* ordered In0.25Ga0.75P0.25Sb0.75 (space group #25): PBEsol E_f -0.14 eV atom⁻¹
* CsLiWO4 (space group #82): PBEsol E_f -2.28 eV atom⁻¹
* ordered In0.75Ga0.25Sb (space group #115): r2SCAN E_f -0.23 eV atom⁻¹
* Mg2Hg3Zn3Te8 (space group P3m1): r2SCAN E_f -0.52 eV atom⁻¹
* Gd3MoO6 (space group #148): PBEsol (remark: doubtful) E_f -3.02 eV atom⁻¹
* FeCo2PdN (space group #123): OFR2 E_f -0.13 eV atom⁻¹
* MnNi7 (space group #225): TM E_f -0.06 eV atom⁻¹
* TiNbRu (space group I4mm): HSE06 E_f -0.58 eV atom⁻¹
* GdNi4Sn (space group #65): r2SCAN E_f -0.34 eV atom⁻¹
* Zr3NbN4 (space group Pmm2): AM05 (remark: doubtful: it includes the strain energy of another functional's geometry) E_f -1.85 eV atom⁻¹
* InGa2P2Sb (space group #44): r2SCAN E_f -0.31 eV atom⁻¹
* Cs2NaRhCl6 (space group #225): PBEsol E_f -1.50 eV atom⁻¹
* ordered Mg0.75Zn0.25ZrBi (space group #107): r²SCAN+SOC E_f -0.38 eV atom⁻¹
* Nb2Ru3Co (space group R-3m): AM05 (remark: doubtful: it includes the strain energy of another functional's geometry) E_f -0.08 eV atom⁻¹
* Ba2AgAuSb2 (space group P-6m2): PET-OMat-S (machine-learned potential) E_f -0.84 eV atom⁻¹
* CsGaAsH (space group #156): LDA E_f -0.42 eV atom⁻¹
* Ta2AlSn3 (space group #42): vdW-DF-cx (remark: doubtful: it includes the strain energy of another functional's geometry) E_f 0.04 eV atom⁻¹
* CuV2O6 (space group #2): optB86b-vdW (remark: doubtful: it includes the strain energy of another functional's geometry) E_f -2.08 eV atom⁻¹
* Heusler MgSnNi2: r²SCAN-L E_f -0.24 eV atom⁻¹
* CoNi2Ga3 (space group P4/mmm): LAK (remark: doubtful: it includes the strain energy of another functional's geometry) E_f -0.19 eV atom⁻¹
* Sc2O3 (space group #12): r2SCAN E_f -3.79 eV atom⁻¹; vs expt.: Sc2O3 (Ia-3): formation enthalpy = -1908 kJ/mol (298 K, Kubaschewski thermochemical tables)
* NbCo4Ga (space group #216): PET-OMat-S (machine-learned potential) E_f -0.14 eV atom⁻¹
* BaCaCuAl (space group #160): HSE06 E_f -0.12 eV atom⁻¹
* Sr2HgO2Br2 (space group #12): r2SCAN E_f -2.22 eV atom⁻¹